{"formula": "monoclinic I₂Rb", "sg": "P2₁/c, monoclinic", "xc": "r2SCAN+rVV10", "ΔHf [eV/atom]": -1.14}
{"formula": "solid solution of 40 mol% CuInSe₂ in CuGaSe₂, Li-doped at a level of 10^19 cm⁻³, after growth at 950 °C with anion share 1 and Cu share 1", "xc": "VASP (PBEsol)", "remark": "a lower limit", "log₁₀(solubility/cm⁻³)": 21.50}
{"formula": "Ba3Ca2ThSi3", "sg": "P4/nmm", "xc": "PBE", "ΔHf [eV/atom]": -0.37}
{"formula": "Ru3SiP", "sg": "P3m1", "xc": "r2SCAN", "ΔHf [eV/atom]": -0.42}
{"formula": "orthorhombic samarium cobaltite (SmCoO₃)", "sg": "Pnma, orthorhombic", "xc": "r2SCAN", "remark": "4f levels left out", "calculated band gap [eV]": 0.89}
{"formula": "rhombohedral Cd₃Cl₈Na₂", "sg": "R-3m, rhombohedral", "case": "(0001) surface plane", "xc": "r2SCAN+rVV10", "VBM depth below vacuum [eV]": 6.62}
{"formula": "tetragonal germanium dioxide (GeO₂)", "sg": "I4₁/amd, tetragonal", "xc": "r2SCAN+rVV10", "average volume per atom [Å3/atom]": 10.3, "experimental value": "GeO2 (P42/mnm): volume = 9.22 Å³/atom (diffraction)"}
{"formula": "+2%-strained Cu/Ni₃/Co₁/Ni₁/Re₁/Zn₁ heterostructure", "xc": "PBEsol", "strain energy per unit area of the magnetic layer and its cap [J/m²]": 2.02}